First-principles data

fluorite zirconia / r2SCANh / calculated lowest direct bandgap 5.18 eV [experimental value: ZrO2 (monoclinic, P21/c): smallest direct gap 5.3 eV (electron energy loss spectroscopy)]
cubic ordered Ba0.5Sr0.5TiO3 in Fm-3m, #225, on the r2SCAN structure / HSE06 with spin-orbit coupling / calculated electronic band gap 3.26 eV [experimental value: Ba0.5Sr0.5TiO3 (alloy, Pm-3m): optical gap 3.96 eV (film)]
hexagonal Yb2Ni12P7 in P-6, #174 / HSE06+D3 / atomic volume 11.5 Å^3/atom [experimental value: volume 12.36 Å³/atom (diffraction)]
scheelite-type potassium periodate / r2SCAN+D3 / calculated lowest direct bandgap 3.15 eV